According to Meep, on r2SCAN, WCaB4 (Pbam) has a dense L/S contrast of the mask of 97.8 % and a mask's best-focus shift between two pitches of 5.4 nm. At the r2SCAN+rVV10 level, chalcopyrite NaPN2 (I-42d) shows a compression modulus of 145 GPa. At the DFT (r2SCAN) level, K2NaPO4 (Pnma) shows a density of 2.70 g/cm³, a decomposition energy ΔEd (compound minus competing phases) of -8 meV per atom and a cohesive energy of 4.59 eV/atom. At the DFT (r2SCAN) level, LaSr3O4 (P4/mmm) shows a smallest principal value of ħω_p of 1.50 eV, a median-to-maximum ratio of the plasma frequencies along the three principal axes of 1, a total solar absorptance of a smooth, flat surface of 59 %, a luminous transmittance in daylight (10 nm film) of 91 %, a plasmonic quality factor −ε1/ε2 at 633 nm of 0.00 and an optical reflectivity at a wavelength of 633 nm of 9 %. At the r2SCAN+rVV10 with the gap of HSE06, with independent particles level, ZnSbAsO4 (Pbam) shows a 193 nm k value of the film of 0.97 and an index of refraction of the film at 193 nm of 2.16. At the r2SCAN+U+rVV10 level, dinickel orthosilicate spinel shows a cell volume per atom of 9.3 Å³ per atom. Experimentally, it has a volume of 9.30 Å³/atom (296 K, diffraction). At the DFT (r2SCAN) level, molybdenum diboride (I41/amd) shows a density of 7.51 g/cm³, a decomposition energy ΔEd (compound minus competing phases) of 171 meV per atom, a cohesive energy of 6.28 eV/atom and a density of states at the Fermi energy of 0.40 per eV per atom. Experimentally, MoB2 (phase not stated) has a density of 8 g/cm³ and a cohesive energy of 6.448 eV per atom (derived from formation enthalpy at 298 K). According to hybrid DFT (HSE06), Pt2ZnO5 (Cc) has a magnetic moment of 0.00 μB/atom. According to DFT (r2SCAN), BeNiMn2(103) surface (P4/nmm) has a work function Φ of 3.94 eV. According to DFT (r2SCAN), InPb2 (P-3m1) has a magnetic moment of 0.00 μB/atom. At the DFT (r2SCAN) level, ReSiB3As4 (P3m1) shows a compression modulus of 142 GPa. According to hybrid DFT (HSE06), Rb2MgI2Cl2 (I4/mmm) has a calculated energy gap of 4.66 eV. At the TASK level, Ta2YO5N (Pc) shows a calculated energy gap of 3.87 eV. At the rev-vdW-DF2 level, dihafnium nitride (R-3m) shows a magnetic moment of 0.00 μB/atom. At the r2SCAN, at 300 K with vibrations level, Li3Ag2F4 (R-3m) shows an equilibrium volume at 300 K (r2SCAN + phonons) of 10.61 Å³ per atom. At the DFT (PBEsol) level, VBO4 (I-4) shows a cell volume per atom of 15.0 Å³ per atom.